First-principles data

DFT-PBE run on WZrGe2Si2 (Amm2) finished: mean atomic volume = 15.9 Å3/atom
DFT-PBEsol run on SmCo2Al3 (P6/mmm), +1% biaxial strain in the (0001) plane finished: largest single-site spin moment (m_max) = 5.394 μ_B, average in-plane stress (σ_xx + σ_yy)/2 (tensile > 0) = 1.384 GPa
CHGNet 0.3.0 (machine-learned potential) run on Na3Fe3NiO8 (R-3m), +0.8% biaxial strain in the (0001) plane finished: mean atomic volume = 11.4 Å3/atom
DFT-r2SCAN run on Pb2Si2CGe3 (Cmm2) (remark: doubtful: it includes the strain energy of another functional's geometry) finished: ΔH_f = 0.44 eV per atom
PBE+D3(BJ) run on Ga2Al2PAs3 (Cm) finished: calculated band-gap energy = 1.10 eV
PBEsol+D3(BJ) run on SrGaAl2Si (P-3m1), +2% uniaxial strain along [1-100] finished: mean density of states in a window of roughly ±0.2 eV centred on E_F = 0.319 states/eV per atom, strain-induced change in total energy = 1.686 meV/atom, longitudinal stress in uniaxial tension (+) or compression (−) = 1.109 GPa
HSE06@PBE run on ordered Mg0.5Zn0.5SnO3 (R3), at 6 GPa finished: calculated band-gap energy = 3.97 eV
HSE06@PBE run on SiO2 (silicon dioxide) (I4/mmm), +1.5% biaxial strain in the (001) plane finished: calculated minimum direct energy gap = 7.101 eV [experiment: unstrained SiO2 (P42/mnm): optical gap 8.75 eV (single crystal, 290 K, optical absorption threshold)]
CHGNet 0.3.0+D3(BJ) (machine-learned potential) run on ordered Sc0.25In0.5Ga0.25N (Cmmm), +2.4% biaxial strain in the (001) plane finished: strain-induced change in total energy = 5.859 meV/atom, average in-plane stress (σ_xx + σ_yy)/2 (tensile > 0) = 3.268 GPa
PBE+D3 run on ordered In0.5Ga0.25Al0.25P (Cm) finished: ΔH_f = -0.36 eV per atom
rVV10 run on FeNbS4 (P-6m2) (remark: without LO-TO splitting) finished: maximum zone-center phonon frequency (no LO-TO splitting) = 395 cm-1
DFT-PBEsol run on NaMnAs (P4/nmm) (remark: doubtful: the gap is so narrow that the bands may be inverted) finished: electron effective mass m* = 1.72 m0
DFT-PBEsol run on Ti2InN (P6_3/mmc), at 6 GPa finished: mean density of states in a window of roughly ±0.2 eV centred on E_F = 0.504 states/eV per atom
DFT-r2SCAN run on LuScMn4O8 (C2/m) (remark: not the ground state) finished: total magnetic moment per atom = 1.29 μB/atom
HSE06@PBE run on beta-Y2Si2O7 (C2/m) finished: calculated band-gap energy = 6.69 eV
DFT-PBEsol run on FeZn3C4 (Immm), at 4 GPa finished: distance from zinc to the furthest atom in its first coordination sphere = 2.812 angstrom, volumetric strain = -2.346 %
revPBE run on V3PdCu3Mg (P4mm) finished: calculated band-gap energy = 0.00 eV
PET-OMAD-S (machine-learned potential) run on MoSSe, two-dimensional crystal, +1.2% biaxial strain in its plane (remark: without LO-TO splitting) finished: maximum zone-center phonon frequency (no LO-TO splitting) = 424 cm-1
PET-OMat-S (machine-learned potential) run on RbLaS2 (R-3m), +1% biaxial strain in the (0001) plane finished: lowest zone-center optical phonon frequency (negative if imaginary) = 61.74 cm-1
r2SCAN+D3(BJ)-ATM run on NbV2O6 (P-3m1), on the lattice of NbZr2O6 (remark: doubtful: the average over energy may be far from the value at the Fermi level itself, and can even change the other way) finished: mean density of states in a window of roughly ±0.2 eV centred on E_F = 0.586 states/eV per atom
DFT-PBEsol run on LiCdSn (P63/mmc) (remark: doubtful) finished: mean density of states in a window of roughly ±0.2 eV centred on E_F = 0.373 states/eV per atom
DFT-PBEsol run on GaAl2PAs2 (Cm), on the lattice of InAl2PAs2 finished: ⟨d_NN⟩ = 2.454 angstrom, Ga-site bond length averaged over the 4 nearest neighbours = 2.486 angstrom
DFT-PBEsol run on ordered Na0.5Li0.5S (P6_3/mmc) (remark: doubtful) finished: ε_s = 8.5
rigid-ion Morse (force field) run on ordered CaZr0.5Ti0.5O3 (P4/mmm) (remark: without LO-TO splitting) finished: maximum zone-center phonon frequency (no LO-TO splitting) = 1045 cm-1